First-principles data

BaPbSn2O6 in Amm2, No. 38 by GGA-PBE -> lattice constant a 8.313 Å, unit-cell edge length b 5.879 Å, lattice parameter c 5.919 Å, ρ 7.784 g/cm3, ⟨dNN⟩ 2.187 Å, shortest Pb–neighbor distance in the first coordination shell 2.432 Å
HfMo2TiO8 in P2/m, No. 10, ε_[001] = +1.5%, uniaxial by r²SCAN -> lattice constant a 4.634 Å, unit-cell edge length b 3.138 Å, lattice parameter c 9.495 Å, ρ 6.569 g/cm3, ⟨dNN⟩ 2.005 Å, shortest O–neighbor distance in the first coordination shell 1.979 Å
WMoO6 in P4/mmm, No. 123, at 2.5 GPa by r²SCAN -> lattice constant a 3.788 Å, lattice parameter c 7.576 Å, ρ 5.739 g/cm3, ⟨dNN⟩ 1.892 Å, shortest W–neighbor distance in the first coordination shell 1.894 Å, longest W–neighbour distance in the first coordination sphere 1.899 Å
TiV2Ir5 in Ibam, No. 72 by GGA-PBE -> lattice constant a 5.428 Å, unit-cell edge length b 10.89 Å, lattice parameter c 7.788 Å
Nb4Co2B in Fd-3m, No. 227 by GGA-PBE -> lattice constant a 11.81 Å
Cr2Se3 in R-3 by GGA-PBEsol -> lattice constant a 6.135 Å, lattice parameter c 16.93 Å, ρ 6.154 g/cm3, ⟨dNN⟩ 2.484 Å, shortest Se–neighbor distance in the first coordination shell 2.483 Å, longest Se–neighbour distance in the first coordination sphere 2.503 Å [measured: a = 6.25, c = 17.28 Å (diffraction); Cr2Se3 (M (monoclinic, I2/m), C2/m): density 5.8 g/cm³]
ZrTiNbN3 in Imm2, No. 44, -0.8% (001) biaxial strain by GGA-PBE -> lattice constant a 3.096 Å, unit-cell edge length b 4.397 Å, lattice parameter c 9.495 Å, ρ 7.040 g/cm3, ⟨dNN⟩ 2.172 Å, shortest N–neighbor distance in the first coordination shell 2.121 Å
WC-type NbN, -0.8% (0001) biaxial strain by GGA-PBE -> lattice constant a 2.936 Å, lattice parameter c 2.889 Å, ρ 8.232 g/cm3, ⟨dNN⟩ 2.227 Å, shortest Nb–neighbor distance in the first coordination shell 2.227 Å, longest Nb–neighbour distance in the first coordination sphere 2.227 Å [measured: unstrained NbN (P-6m2): a = 2.94, c = 2.79 Å (diffraction); unstrained NbN (cubic, Fm-3m): density 8.31 g/cm³]
Sc2TeSe in P3m1, No. 156, ε_[1-100] = -1.5%, uniaxial by PBE+D3(BJ) -> lattice constant a 3.804 Å, lattice parameter c 22.48 Å, ρ 5.196 g/cm3, ⟨dNN⟩ 2.760 Å, shortest Te–neighbor distance in the first coordination shell 2.791 Å, longest Te–neighbour distance in the first coordination sphere 2.913 Å
AlBN2 in Pmm2, No. 25, at 3 GPa by r2SCAN+D3(BJ) -> lattice constant a 2.736 Å, unit-cell edge length b 6.367 Å, lattice parameter c 9.911 Å, ρ 2.532 g/cm3, ⟨dNN⟩ 1.538 Å, shortest B–neighbor distance in the first coordination shell 1.411 Å
Bi4SeTe5 in Cm, at 4 GPa by r2SCAN+D3(BJ) -> lattice constant a 15.16 Å, unit-cell edge length b 4.187 Å, lattice parameter c 9.462 Å, ρ 8.599 g/cm3, ⟨dNN⟩ 2.904 Å, mean Bi-site bond distance (CN = 5) 3.041 Å
rock-salt LaTe in Fm-3m by r²SCAN -> lattice constant a 6.491 Å, ρ 6.473 g/cm3, ⟨dNN⟩ 3.246 Å, shortest interatomic distance involving La 3.246 Å [measured: a = 6.43 Å (NaCl structure, X-ray powder diffraction), density 6.68 g/cm³ (cubic, theoretical density)]
RhAuPb4 in I422, No. 97 by GGA-PBE -> lattice constant a 7.112 Å, lattice parameter c 5.875 Å, ρ 12.61 g/cm3, ⟨dNN⟩ 3.011 Å
Mg3Zn5O8 in P3m1, +1% biaxial strain in the (11-20) plane by GGA-PBEsol -> lattice constant a 3.272 Å, lattice parameter c 20.88 Å, ρ 4.574 g/cm3, ⟨dNN⟩ 1.978 Å, shortest Zn–neighbor distance in the first coordination shell 1.980 Å, longest Zn–neighbour distance in the first coordination sphere 1.995 Å
hexagonal GaN, -0.75% (0001) biaxial strain by GGA-PBE -> lattice constant a 3.194 Å, lattice parameter c 5.261 Å, ρ 5.982 g/cm3, ⟨dNN⟩ 1.958 Å, shortest Ga–neighbor distance in the first coordination shell 1.958 Å, longest Ga–neighbour distance in the first coordination sphere 1.973 Å [measured: unstrained GaN (P63mc): a = 3.189, c = 5.185 Å (300 K), density 6.15 g/cm³ (298 K)]
Sn2GeSi in P-4m2 by GGA-PBEsol -> lattice constant a 4.283 Å, lattice parameter c 6.039 Å, ρ 5.070 g/cm3, ⟨dNN⟩ 2.613 Å, shortest Sn–neighbor distance in the first coordination shell 2.605 Å, longest Sn–neighbour distance in the first coordination sphere 2.635 Å